Within r2SCAN, ZrVB4 [Cmmm] is found to have a theoretical VBM–CBM gap of 0.00 eV. Within HSE06, NaLiHg2Cl6 [Pmc21] is found to have a theoretical VBM–CBM gap of 3.89 eV. K2SnBi [Pbcm] was studied in HSE06, where its theoretical VBM–CBM gap equals 0.00 eV. KAl(CO3)2 [C2/c] was studied in HSE06, where its theoretical VBM–CBM gap equals 7.07 eV. Within r2SCAN, Mn2(BO3)(CO3) [P-1] is found to have a theoretical VBM–CBM gap of 0.70 eV. Within HSE06, CsVMoO6 [Imma] is found to have a theoretical VBM–CBM gap of 2.66 eV. RbCdSb [Pnma] was studied in HSEsol, where its theoretical VBM–CBM gap equals 0.58 eV. Within an optimally tuned hybrid with spin-orbit coupling, Li6SbAs [I41/amd] is found to have a theoretical VBM–CBM gap of 1.51 eV. Cs2AgGaBr6 [R-3m] was studied in HSE06, where its theoretical VBM–CBM gap equals 1.82 eV. NdAgSb2 [P4/nmm] was studied in r2SCAN+rVV10 (remark: 4f levels left out), where its theoretical VBM–CBM gap equals 0.00 eV. Within HSE06, BaBiAuO2 [Cmcm] is found to have a theoretical VBM–CBM gap of 2.12 eV. Measurements on RuP4 (r, CdP4 type, P21/c) find a band gap of 0.38 eV (powder, 300 to 500 K, thermal gap, twice the resistivity activation energy, resistivity vs temperature). Within r2SCAN+rVV10, RuP4 [C2/c] is found to have a theoretical VBM–CBM gap of 1.24 eV. Within PBE, LaHSe [P-62m] is found to have a theoretical VBM–CBM gap of 1.74 eV. Experimentally, Ba2NdNbO6 (C2/m) has a band gap of 3.9 eV (nanostructure, UV-visible absorption). Within HSE06, Ba2NdNbO6 [C2/m] (remark: 4f levels left out) is found to have a theoretical VBM–CBM gap of 4.64 eV. When DyVO4 (I41/amd) is measured, the band gap is 3.65 eV (powder, diffuse reflectance). Within PBE, zircon DyVO4 (remark: 4f levels left out) is found to have a theoretical VBM–CBM gap of 2.91 eV. Within r2SCAN+U, Zr2Mo2I5Cl9 [P1] is found to have a theoretical VBM–CBM gap of 2.15 eV. Within r2SCAN+rVV10, Mo3N4S7Cl4 [P1] (no spin) is found to have a theoretical VBM–CBM gap of 1.83 eV. Within PBE, LiPdGa2 [Fm-3m] is found to have a theoretical VBM–CBM gap of 0.00 eV. BaPtBi [P-6m2] was studied in r2SCAN, where its theoretical VBM–CBM gap equals 0.00 eV. Within HSE06, SrSiB2O6 [P1] is found to have a theoretical VBM–CBM gap of 7.32 eV. Within r2SCAN+U, Li2NiAlO4 [Imma] is found to have a theoretical VBM–CBM gap of 0.00 eV. LaBiF6 [P-6m2] was studied in HSE06, where its theoretical VBM–CBM gap equals 7.02 eV. Within PBE, EuIrSi3 [I4mm] is found to have a theoretical VBM–CBM gap of 0.00 eV. Si2CNF [P3m1] was studied in HSE06, where its theoretical VBM–CBM gap equals 3.60 eV. Within r2SCAN, V2Fe4AlSi [R-3m] (without spin polarization) is found to have a theoretical VBM–CBM gap of 0.00 eV. SrBiO2I [Cmcm] was studied in r2SCAN+rVV10, where its theoretical VBM–CBM gap equals 3.25 eV. fluoroperovskite TlCaF3 was studied in DD-r2SCANH with spin-orbit coupling, where its theoretical VBM–CBM gap equals 7.41 eV. Within rev-vdW-DF2, (SO2)(SCl3)(SO3Cl) [P1] is found to have a theoretical VBM–CBM gap of 2.45 eV. RbSbTe2 [R-3m] was studied in an optimally tuned hybrid with spin-orbit coupling, where its theoretical VBM–CBM gap equals 1.02 eV. Cu5Ti2I13 [P1] was studied in r2SCAN, where its theoretical VBM–CBM gap equals 0.39 eV. KPt2As2 [P21/m] was studied in r2SCAN, where its theoretical VBM–CBM gap equals 0.00 eV. Within HSEsol, Y2GeCl2 [Pmmn] is found to have a theoretical VBM–CBM gap of 0.00 eV.